Simulation summary

Formula	Space group	Case	Functional	Remark	Result	experiment
HfTaSSe3	P3m1	F substituting for S, 1 in 4	optB88-vdW	doubtful: the average over energy may be far from the value at the Fermi level itself, and can even change the other way	density of electronic states g(E) within roughly 0.4 eV on either side of the Fermi level 0.349 states/eV per atom	-
half-Heusler ScNiSb	F-43m	(110) surface, 10.7 Å film	HSE06	-	calculated minimum direct energy gap 0.441 eV	-
Y6MnAs2	P31m	Zn substituting for As, 1 in 6	HSE06	-	density of electronic states g(E) within roughly 0.4 eV on either side of the Fermi level 0.425 states/eV per atom; spin polarisation in the vicinity of the Fermi level 21.72 %; cell spin magnetic moment 2.022 μ_B; highest spin moment of any atom 3.952 μ_B	-
wurtzite-stannite copper cadmium germanium sulfide	-	-	LDA	-	calculated maximum gap around the Fermi energy 0.342 eV; calculated gap between the highest occupied and lowest unoccupied levels 0.342 eV	band gap = 2.05 eV (orthorhombic wurtzite-like, quoted from earlier experiment)